[GGA-PBE] TaMo (space group Cmmm): volume per atom = 16.9 A^3/atom
[PET-OMAD-S (machine-learned potential)] CuIn4 (space group I4/mmm): volume per atom = 22.0 A^3/atom
[PET-MAD-S 1.6 (machine-learned potential)] Ga3AlN3Sb (space group Pmm2) (remark: doubtful: it relaxed to a cell whose proportions differ from the given one's by over 8%): volume per atom = 17.2 A^3/atom
[rigid-ion Morse (force field)] alumina (space group R3m), +1.5% biaxial strain in the (0001) plane: volume per atom = 8.9 A^3/atom [experiment: unstrained Al2O3 (R-3c): volume 8.48 Å³/atom (diffraction)]
[LDA] AgCuTcCl6 (space group R3): volume per atom = 19.9 A^3/atom
[GGA-PBEsol] ordered In0.5Al0.5P (space group P3m1), P3m1 order with 17% unlike pairs: volume per atom = 22.8 A^3/atom
[GGA-PBE] ordered Zr0.25Ti0.75Si (space group Pm), +2.4% biaxial strain in the (100) plane: volume per atom = 16.2 A^3/atom
[GGA-PBE] ordered In0.5Ga0.5AlO3 (space group R3), +0.8% uniaxial strain along [0001]: volume per atom = 10.2 A^3/atom
[r²SCAN] Tl6Sb5Bi (space group P-4m2): volume per atom = 38.1 A^3/atom
[PBE+D3(BJ)] ordered Hf0.5Ti0.5Te2 (space group P-3m1), -1.5% uniaxial strain along [11-20]: volume per atom = 26.6 A^3/atom
[GGA-PBEsol] cubic potassium hexachlorostannate (space group Fm-3m): volume per atom = 27.1 A^3/atom [experiment: volume 27.64 Å³/atom (diffraction)]
[GGA-PBEsol] ScGaN2 (space group P4/mmm): volume per atom = 10.5 A^3/atom
[GGA-PBE] CsBrF (space group I4/mmm): volume per atom = 30.5 A^3/atom
[GGA-PBE] In3P2As (space group Imm2): volume per atom = 27.5 A^3/atom
[r²SCAN] AlBBi2 (space group R3m), at 3 GPa: volume per atom = 25.6 A^3/atom
[GGA-PBEsol] InGa3Al2N6 (space group R3), +1.5% biaxial strain in the (0001) plane: volume per atom = 11.9 A^3/atom
[SevenNet-0 (machine-learned potential)] La2NiTi3O10 (space group I-4m2), +1.5% biaxial strain in the (110) plane: volume per atom = 12.7 A^3/atom
[GGA-PBE] CsCl-type TiZn, +1.6% biaxial strain in the (001) plane: volume per atom = 15.7 A^3/atom
[vdW-DF-C09] ordered PbTe0.5Se0.5 (space group Pmc21): volume per atom = 31.7 A^3/atom
[LDA] anhydrite (calcium sulfate) (space group Cmcm): volume per atom = 12.0 A^3/atom [experiment: volume 12.73 Å³/atom (diffraction)]
[PBE+D3(BJ)] tellurium-I: volume per atom = 32.1 A^3/atom [experiment: volume 33.77 Å³/atom (diffraction)]
[r2SCAN+rVV10] PbSnI4 (space group R-3m): volume per atom = 41.6 A^3/atom
[SevenNet-0+D3(BJ) (machine-learned potential)] Ga2SeS (space group P3m1), +2% uniaxial strain along [1-100]: volume per atom = 23.2 A^3/atom
[EAM (force field)] copper (space group Fm-3m), at 9 GPa: volume per atom = 11.2 A^3/atom [experiment: Cu (Fm-3m) at ambient pressure: volume 11.81 Å³/atom (diffraction)]
[LDA] La2Ti3AuSi4 (space group P-4m2): volume per atom = 18.7 A^3/atom
[GFN1-xTB (tight binding)] bismuth monotelluride (space group P-3m1), -1% biaxial strain in the (0001) plane: volume per atom = 30.7 A^3/atom [experiment: unstrained BiTe (P-3m1): volume 33.89 Å³/atom (diffraction)]
[revPBE] AgInAu2Sn (space group P3m1): volume per atom = 23.4 A^3/atom
[GGA-PBEsol] ordered InP0.25Sb0.5As0.25 (space group Pm): volume per atom = 30.5 A^3/atom
[revTPSS] WC-type niobium nitride, -3.6% biaxial strain in the (10-10) plane: volume per atom = 10.3 A^3/atom [experiment: unstrained NbN (P-6m2): volume 10.44 Å³/atom (diffraction)]
[rev-vdW-DF2] GeAs2S2Te2 (space group R3m): volume per atom = 23.8 A^3/atom
[PET-OMat-S (machine-learned potential)] TiTaO4 (space group I41md): volume per atom = 11.5 A^3/atom
[GFN1-xTB (tight binding)] W3SnS3Se5 (space group P3m1) (remark: doubtful: it relaxed to a cell whose proportions differ from the given one's by over 8%): volume per atom = 18.2 A^3/atom